{"formula": "AgZnGa", "sg": "I4mm, no. 107", "xc": "PET-OMAD-S (machine-learned potential)", "volume per atom [Å³/atom]": 16.0}
{"formula": "HfTiTe₄", "sg": "Imma, no. 74", "case": "niobium replacing hafnium, 1-in-4 replacement", "xc": "DFT (PBEsol)", "substitution energy [eV]": 1.32}
{"formula": "(010) Pb₅Sn₂S₇ surface", "sg": "P-1, no. 2", "case": "13.0 Å slab", "xc": "hybrid DFT (HSE06)", "EA [eV]": 3.20}
{"formula": "GdBiO₄", "sg": "C2/c, no. 15", "case": "antimony replacing bismuth, 1-in-4 replacement", "xc": "DFT (PBEsol)", "cell parameter a [angstrom]": 7.166, "lattice constant b [angstrom]": 11.10, "cell length c [angstrom]": 5.212, "average bond length at the dopant site (6 nearest neighbors) [angstrom]": 2.048, "change in average atomic volume [%]": -1.363}
{"formula": "CaGa₂AsPO₇", "sg": "R3, no. 146", "xc": "DFT (r2SCAN)", "electron band mass [mₑ]": 1.96}
{"formula": "Cs₂SrCdAs₂", "sg": "P-4m2, no. 115", "xc": "DFT (r2SCAN)", "C44 [GPa]": 7.62, "Hill-averaged Poisson ratio": 0.280, "polycrystalline longitudinal elastic wave velocity vl [km s⁻¹]": 2.809, "polycrystalline shear wave velocity [km s⁻¹]": 1.553, "elastic-constant Debye temperature TD [K]": 155.9}
{"formula": "(001) LaRhGe surface", "sg": "C2/m, no. 12", "case": "10.4 Å slab", "xc": "DFT (r2SCAN)", "E_vac − EF [eV]": 2.51}
{"formula": "TaNb₃S₁₀", "sg": "P1, no. 1", "xc": "PET-OMAD-S (machine-learned potential)", "bulk modulus K [GPa]": 38}
{"formula": "InAlSb₂", "sg": "R3m, no. 160", "case": "germanium replacing indium, -1% equibiaxial strain in (0001) ∥ cubic {111}, replacing 1 in every 7", "xc": "SevenNet-0 (machine-learned potential)", "substitution energy [eV]": 0.43}
{"formula": "W₂MoS₄Te₂", "case": "neutral tellurium-on-sulfur antisite (site 4 of 4) in a sheet, cell size N_atoms = 27", "xc": "DFT (LDA)", "remark": "doubtful", "EA [eV]": 3.62}
{"formula": "RbCrSe₂", "sg": "R3m, no. 160", "xc": "DFT (r2SCAN)", "bulk modulus K [GPa]": 48}
{"formula": "Zn₈SSe₇", "sg": "P3m1, no. 156", "case": "phosphorus replacing selenium (site 3 of 7), 1-in-21 replacement", "xc": "r2SCAN+SOC", "remark": "doubtful: it includes the strain energy of another functional's geometry", "substitution energy [eV]": 2.04}
{"formula": "rock-salt zirconium(III) nitride", "sg": "Fm-3m, no. 225", "measured": "volume 11.99 Å³/atom (diffraction)", "xc": "DFT (PBEsol)", "volume per atom [Å³/atom]": 11.8}
{"formula": "InGa₅AlAs₇", "sg": "R3m, no. 160", "case": "neutral missing arsenic atom (site 7 of 7), cell size N_atoms = 42", "xc": "DFT (r2SCAN)", "mean outward NN displacement Δr around the defect [angstrom]": -0.233, "max. displacement of host atoms [angstrom]": 0.495}
{"formula": "CoPd4Pt4", "sg": "Cm", "xc": "DFT (PBEsol)", "net magnetization [μB/atom]": 0.47}
{"formula": "GdCoPbSi₂", "sg": "Fmm2, no. 42", "xc": "PBEsol+SOC", "density of states within about 0.4 eV of the Fermi energy [states/eV per atom]": 0.739, "maximum local spin moment [Bohr magnetons]": 6.677, "maximum absolute m_orb over all atomic sites [Bohr magnetons]": 0.128}
{"formula": "bismuth disulfide", "sg": "C2/m, no. 12", "xc": "r2SCAN+D3(BJ)", "cell parameter a [angstrom]": 15.80, "lattice constant b [angstrom]": 4.022, "cell length c [angstrom]": 11.41}
{"formula": "(10-10) Ti₃Ru₂Sn₃ surface", "sg": "P-62m, no. 189", "case": "12.6 Å slab", "xc": "DFT (r2SCAN)", "density of states within about 0.2 eV of the Fermi energy [states/eV per atom]": 0.619}
{"formula": "(10-10) WTiC₂ surface", "sg": "P31m, no. 157", "case": "14.8 Å slab", "xc": "DFT (r2SCAN)", "average nearest-neighbour interatomic distance [angstrom]": 2.025, "z_max − z_min of the slab's atomic positions [angstrom]": 13.76, "minimum interatomic distance [angstrom]": 1.869}
{"formula": "Hf₃RuCu₂", "sg": "P4/mmm, no. 123", "case": "neutral ruthenium-on-copper antisite, relative to the pure elements, supercell of 24 atoms", "xc": "DFT (r2SCAN)", "ΔEf [eV]": -1.65}
{"formula": "(101) W₃RuIr₂ surface", "sg": "P4/mmm, no. 123", "case": "8.0 Å slab", "xc": "hybrid DFT (HSE06)", "remark": "doubtful: it includes the strain energy of another functional's geometry", "surface formation energy [J/m^2]": 3.56}
{"formula": "RuAl₈", "case": "thin (100)-oriented layer, ~13 Å thick ({110} of the parent cubic lattice)", "xc": "HISS", "density of states within about 0.2 eV of the Fermi energy [states/eV per atom]": 0.298}
{"formula": "LaFeCN", "sg": "P4/nmm", "xc": "r2SCAN+rVV10", "computed electronic band gap [eV]": 0.00}
{"formula": "(110) MoCu₅ surface", "sg": "P4/mmm, no. 123", "case": "7.2 Å slab", "xc": "HSE12s", "density of states within about 0.2 eV of the Fermi energy [states/eV per atom]": 0.350}